[SevenNet-l3i5 (machine-learned potential)] Ba4O6Zr (space group #167): formation enthalpy = -2.80 eV per atom
[PBE+D3] ZnSiPAs (space group P3m1): volume = 20.6 A^3/atom
[TPSS] BaO6PbSn2 (space group #123), at 5 GPa: me* = 0.26 m_e
[PBE+D3(BJ)] C3GeSi3Sn (space group #156): volume = 13.9 A^3/atom
[DFT-PBE] InNa (space group #166): volume = 27.9 A^3/atom [experiment: InNa (Fd-3m): volume 24.63 Å³/atom (diffraction)]
[DFT-r2SCAN] MgO8Zr4 (space group #166): density of electronic states g(E) within roughly 0.4 eV on either side of the Fermi level = 0.262 states/eV per atom
[DFT-r2SCAN] ordered W0.6Mo0.4 (space group #12): length of lattice vector a = 10.01 Å, b-axis length = 3.165 Å, cell length c = 7.079 Å, ρ_calc = 15.57 g/cm^3, mean NN distance = 2.739 Å, angle β between the conventional lattice vectors a and c = 135.0 deg
[DFT (LDA)] B2CoFe (space group #31), +1.5% biaxial strain in the (010) plane: density of electronic states g(E) within roughly 0.2 eV on either side of the Fermi level = 0.747 states/eV per atom, spin polarization near the Fermi level = -70.68 %, maximum site-projected spin moment = 0.946 μ_B
[DFT (LDA)] IrMn (space group #123), -3% uniaxial strain along [110] (remark: doubtful): maximum site-projected spin moment = 0.690 μ_B, strain-induced change in total energy = 14.50 meV per atom
[MACE-MPA-0 (machine-learned potential)] ordered Cd0.5Hg0.5S0.5Se0.5 (space group #156), -1.6% uniaxial strain along [0001] (remark: without LO-TO splitting): highest-frequency Γ mode without LO–TO splitting = 240 cm^-1
[DFT-PBE] Co4HfNbSi4 (space group #65), +2.4% biaxial strain in the (010) plane, other dimensions held: mean NN distance = 2.393 Å, shortest Hf–neighbor distance in the first coordination shell = 2.914 Å, longest Hf–X distance (X = first-shell neighbor) = 3.078 Å
[DFT-PBE] TiZnZr2 (space group #166): volume = 19.5 A^3/atom
[rVV10] PbSe2Zn (space group #187): formation enthalpy = -0.37 eV per atom
[DFT-r2SCAN] WTiO4 (space group Pmn21), -2% biaxial strain in the (001) plane: density of electronic states g(E) within roughly 0.4 eV on either side of the Fermi level = 0.389 states/eV per atom, strain-induced change in total energy = 8.483 meV per atom, average of the two in-plane principal stresses (tension taken as positive) = -6.085 GPa
[DFT-PBEsol] Ga2AsCl (space group Pmn21), -2% biaxial strain in the (001) plane: hole conductivity effective mass (directional harmonic mean) = 1.120 m_e, strain-induced change in total energy = 2.857 meV per atom, average of the two in-plane principal stresses (tension taken as positive) = -0.779 GPa
[SevenNet-0 (machine-learned potential)] AgGaSn2O6 (space group R3): bulk modulus = 139 GPa
[DFT-HSE06] In4GaYN6 (space group Cm): theoretical E_gap = 1.65 eV
[PBE+D3(BJ)] MgSnTe2 (space group #187): theoretical E_gap = 0.00 eV
[DFT-PBEsol] O5SnW (space group #31): formation enthalpy = -1.85 eV per atom
[SCAN] HfN2W (space group #187): density of electronic states g(E) within roughly 0.2 eV on either side of the Fermi level = 0.263 states/eV per atom, average band velocity magnitude at EF = 2.770 10⁵ m/s
[DFT-PBE] Mn2OTe (space group #166): average band velocity magnitude at EF = 2.521 10⁵ m/s, maximum site-projected spin moment = 3.699 μ_B
[DFT-PBEsol] HfN4Ti2W (space group #156), at 4.5 GPa: density of electronic states g(E) within roughly 0.2 eV on either side of the Fermi level = 0.504 states/eV per atom
[MACE-MPA-0+D3(BJ) (machine-learned potential)] Lu3NbO7 (space group #65): formation enthalpy = -3.51 eV per atom
[CHGNet 0.3.0 (machine-learned potential)] CCrNRu (space group #160), at 5 GPa (remark: doubtful: it relaxed to a cell whose proportions differ from the given one's by over 8%): volume = 9.4 A^3/atom
[DFT (LDA)] CrGeTe3, 2D slab, -1.2% biaxial strain in its plane: total magnetic moment per atom = 0.60 μ_B/atom
[GFN1-xTB (tight binding)] hexagonal-diamond Ge: lowest optical-branch frequency at the BZ center (negative for an imaginary mode) = 49.19 cm^-1
[GFN1-xTB (tight binding)] ordered Ge0.5Si2.5N4 (space group #82), +4.5% biaxial strain in the (100) plane, other dimensions held: me* = 0.76 m_e
[DFT-PBE] Bi2O6PbSn (space group #123): ρ_calc = 8.401 g/cm^3, mean NN distance = 2.359 Å, length of lattice vector a = 4.362 Å, cell length c = 8.724 Å, avg. NN distance at the Bi site (6 neighbors) = 2.181 Å
[DFT-PBE] CsF3Pb (space group #221), on the lattice of CsCaF3: me* = 0.35 m_e
[DFT-PBEsol] BaAlBO3F2 (space group P-62c), +1.5% uniaxial strain along [0001], other dimensions held: strain-induced change in total energy = -0.035 meV per atom, uniaxial stress σ (positive in tension) = 1.407 GPa
[mBJ] AgCrSe2 (space group #160), spins alternating (0001) planes: maximum site-projected spin moment = 2.825 μ_B [experiment: AgCrSe2 (layered R3m, ordered Ag): ordered moment 2.58 μB (for Cr, 1.5 K, neutron powder diffraction)]
[DFT-PBE] CdSnO3 (space group R3c) (remark: doubtful: it includes the strain energy of another functional's geometry): total-energy difference E − E_R-3 = 31.00 meV per atom